Al3P2As (100) surface in #119, 7.9 Å film; HSE06@PBE; electron affinity 4.00 eV
Co-Ni-Al compound CoNiAl2 in #123, (110) surface plane, 8.2 Å film; DFT-PBEsol; density of states within about 0.2 eV of the Fermi level 0.563 states/eV per atom; spin polarisation near the Fermi level 5.49 %; largest spin moment on one atom 0.299 μB
Co-Ni-Cu compound CoNi2Cu3 in #47; DFT-PBE; magnetic moment 0.47 μB/atom
Cd2PI in #156, neutral cadmium vacancy (VCd) (4-fold site), 36-atom cell; PBE+D3 (remark: doubtful: the moment doesn't fit the electron count, so bands are partly filled on this k-mesh); calculated widest gap near the Fermi level 0.206 eV; calculated gap between filled and empty levels 0.000 eV
Cr2Se2Te in #160, 2D slab, 1 layer; DFT (LDA) (remark: doubtful: the gap is so narrow that the bands may be crossed or inverted); calculated band gap 0.07 eV
C40 CrSi2 in P6222, (0001) surface, 4.2 Å film; DFT-PBEsol; largest spin moment on one atom 1.437 μB
CdP2 in Pna21; HSE06@PBE (remark: doubtful: the k-points may have missed a band edge, or a crossing of bands); calculated widest gap near the Fermi level 2.207 eV; calculated gap between filled and empty levels 2.207 eV [lab value: CdP2 (P43212): band gap = 2.02 eV (single crystal, 293 K)]
Ta-W compound TaW in #67; DFT-r2SCAN; density of states within about 0.2 eV of the Fermi level 0.687 states/eV per atom; mean Fermi velocity 5.995 10⁵ m/s
CdI2-type hafnium disulfide, zirconium replacing hafnium (ZrHf), 1 in 9; PBE+D3(BJ); calculated widest gap near the Fermi level 0.822 eV; calculated gap between filled and empty levels 0.822 eV [lab value: HfS2 (P-3m1): band gap = 1.96 eV (n-type)]
Ba4Ta2O9 in P63/m, neutral Ba vacancy (site 2 of 3), 30-atom cell, from the pure elements; DFT-PBEsol; formation energy 8.30 eV
CdZnSSe in R3m, (11-20) surface, 10.0 Å film; r2SCAN+D3(BJ); electron affinity 4.01 eV
TeSe5 in C2; DFT-PBE; transverse speed of sound in a polycrystal 1.294 km/s; elastic Debye temperature 138.2 K
sulvanite-type copper tantalum sulfide; PBEsol+U; calculated band gap 2.17 eV [lab value: band gap = 2.75 eV (powder, optical measurement)]
zinc aluminum gallium oxide Zn6AlGa3O12 in #6; SevenNet-l3i5 (machine-learned potential); shear modulus (Hill average) 45.52 GPa; Young's modulus (Hill average) 124.7 GPa; highest zone-centre vibration of the computed cell 687.4 cm⁻¹; energy of mixing from Zn3Ga2O6 and Zn3Al2O6 in the R3m structure 13.88 meV/atom
ordered Sn0.5Si0.5C in #156, tantalum replacing tin (TaSn) (site 2 of 3), 1 in 9; DFT-PBE; lattice constant a 3.334 Å; lattice constant c 16.54 Å; mean distance from the doped site to its 4 nearest neighbours 2.066 Å; change in volume per atom -0.698 %
Pt-Sn compound PtSn4 in #68, (110) surface plane, 5.6 Å film; DFT-r2SCAN; density of states within about 0.2 eV of the Fermi level 0.382 states/eV per atom
InGa2As3 in Imm2, (010) surface, 18.3 Å film; DFT (LDA); electron affinity 4.47 eV
InGa2Al2Sb5 in R3m; DFT-PBEsol (remark: doubtful: the gap is so narrow that the bands may be crossed or inverted); calculated smallest direct gap 0.027 eV
HfTa2Ge2Si4, (001)-oriented film, about 13 Å thick (on the ordered crystal's own axes), with Ga for the outermost Si; rSCAN; work function 4.17 eV
WMoTeSSe2 in Pm; PBE+D3(BJ) (remark: doubtful); electron effective mass 0.63 m_e
K2PtCl6-type Rb2WCl6 (111) surface, 5.7 Å film; r2SCAN+rVV10; work function 4.05 eV
orthorhombic tridymite (silica) in #20, (110) surface plane, 13.1 Å film; DFT-PBE; electron affinity 4.72 eV [lab value: SiO2 (amorphous): electron affinity = 0.9 eV (298 K)]
thallium arsenic selenide in #160; DFT-r2SCAN; lattice constant a 10.17 Å; lattice constant c 7.110 Å [lab value: a = 9.8, c = 7.08 Å]
yttrium bismuth chloride YBi3Cl12 in #229; DFT-r2SCAN (remark: doubtful: the cell and its end members may not have kept one structure); energy of mixing from BiCl3 and YCl3 in the Pm-3m structure 9.188 meV/atom